Within r2SCAN+D3, sillenite Bi12GeO20 is found to have a calculated min. direct gap of 3.26 eV. Within revTPSS, LaRu4P12 in Im-3 is found to have a compression modulus of 173 GPa. In the lab, it shows a bulk modulus of 172 GPa (filled skutterudite). InVO4 in Cmcm was studied in PBE+U, Reuss's bound, as under hydrostatic pressure, where its compression modulus equals 73 GPa. In experiments on it, the bulk modulus is 69 GPa (CrVO4-type). γ-WO3 (using the r²SCAN-relaxed structure) was studied in G0W0 from r2SCAN, plus r2SCAN's shift by spin-orbit coupling, where its calculated Eg equals 3.05 eV. In experiments on it, the band gap is 2.8 eV (approximate). alpha-InCl was studied in r2SCAN meta-GGA, where its volume per atom equals 29.5 Å^3/atom. Measurements on it find a volume of 29.56 Å³/atom (diffraction). GdFeO3 in Pnma was studied in vdW-DF3-opt2, where its cell length a equals 5.645 Å, its lattice constant b equals 7.616 Å and its c equals 5.307 Å. Experiment gives it a = 5.596, b = 7.656, c = 5.335 Å (powder XRD, on the paper's own axes). Within revPBE, Tl2Cu2SnS4 in Ibam is found to have a cell length a of 5.376 Å, a lattice constant b of 11.929 Å and a c of 14.009 Å. Measurements on it find a = 5.379, b = 11.268, c = 13.413 Å (175 K, diffraction, on the paper's own axes). In4(P2S6)3 in P21/c was studied in revPBE+D3, where its E_form equals -0.41 eV/atom.